Computed values

Te8S (space group C2, #5) by r2SCAN+rVV10 => net magnetic moment 0.00 μB per atom
Ti8Sc6ZnMgN16 (space group Pmm2, #25) by DFT-r2SCAN => net magnetic moment 0.00 μB per atom
Ga2Zr (space group Cmmm, #65) by DFT-r2SCAN => net magnetic moment 0.00 μB per atom
KI (space group Pm-3m) by r2SCAN+rVV10 => net magnetic moment 0.00 μB per atom
spinel Rh2CdO4 by DFT-r2SCAN => net magnetic moment 0.00 μB per atom
AlGaZnGeN4 (space group Pc, #7) by DFT-HSE06 => net magnetic moment 0.00 μB per atom
YTiO3 (space group Pnma) by r2SCAN+U => net magnetic moment 0.00 μB per atom [measured: YTiO3 (orthorhombic GdFeO3-type perovskite, Pnma): saturation moment per atom = 0.16 μB (single crystal, magnetometry)]
CaYAl6 (space group P4/mmm) by DFT-r2SCAN => net magnetic moment 0.00 μB per atom
ScHS (space group P-6m2, #187) by DFT-r2SCAN => net magnetic moment 0.00 μB per atom
Ge3W4Se3S8 (space group P3) by r2SCAN+D4 => net magnetic moment 0.00 μB per atom
Lu3Tm5O12 (space group R-3, #148) by DFT-r2SCAN (remark: 4f moments left out) => net magnetic moment 0.00 μB per atom
Sc2GaAl5 (space group P4/mmm) by r2SCAN+rVV10 => net magnetic moment 0.00 μB per atom